Q: What does r²SCAN give for Cu2ZnTiSe4 in I-42m (at 4 GPa)?
A: The computed band gap is 0.7 eV.

Q: What does rSCAN give for monoclinic KO$_3$Cl?
A: The volume is 17 Å³/atom.
As measured, it has a volume of 17.05 Å³/atom (diffraction).

Task: estimate the PBEsol result for CeOSe in F$\bar{4}$3m, no. 216 (in the CeOS lattice).
Answer: elastic constant C11 205.1 GPa, elastic constant C12 112.9 GPa and elastic constant C44 -181.1 GPa

Task: estimate the WC result for Ba$_2$ZnTeO$_6$ in Fm$\bar{3}$m, no. 225.
Answer: computed smallest direct gap 0.718 eV

Q: What does PBE give for ZnSeO4 in P2/c?
A: The density is 5.443 g/cm³, the mean distance to the nearest neighbour is 1.821 Å, the lattice constant a is 4.685 Å, the lattice constant b is 5.624 Å, the lattice constant c is 4.851 Å and the β of the conventional cell is 96.02 °.

Task: estimate the AM05 result for titanium(II) sulfide in P$\bar{6}$m2, no. 187.
Answer: mean Fermi velocity 2.228 10⁵ m/s

Task: estimate the PBEsol result for In$_2$GaPAs$_2$ in Immm, no. 71 (at 2 GPa).
Answer: longest distance from In to its first shell of neighbours 2.840 Å and change in volume -2.402 %

Q: What does PBEsol give for FeCoPtRh in Pmmm?
A: The density of states within about 0.2 eV of the Fermi level is 1.184 states/eV per atom, the mean Fermi velocity is 2.905 10⁵ m/s, the spin polarisation near the Fermi level is -1.23 % and the largest spin moment on one atom is 2.822 μB.